{"compound": "Fe8Al2Si", "space_group": "C2/m", "system": "without spin polarization", "method": "r2SCAN meta-GGA", "remark": "doubtful: it includes the strain energy of another functional's geometry", "relative energy vs. the run started from ferromagnetic order [meV per Fe atom]": 594.0}
{"compound": "cubic K2TeBr6", "space_group": "Fm-3m", "expt.": "K2TeBr6 (P21/c): optical gap 2.17 eV (optical)", "method": "r2SCAN meta-GGA", "theoretical energy band gap [eV]": 2.1}
{"compound": "6R-TaSe2", "system": "pressure: 3 GPa", "expt.": "TaSe2 (P63/mmc) at ambient pressure: volume 21.58 Å³/atom (diffraction)", "method": "DFT-LDA", "average volume per atom [Å³/atom]": 19}
{"compound": "CdHg3Zn4S8", "space_group": "P3m1", "method": "SOGGA", "average volume per atom [Å³/atom]": 22}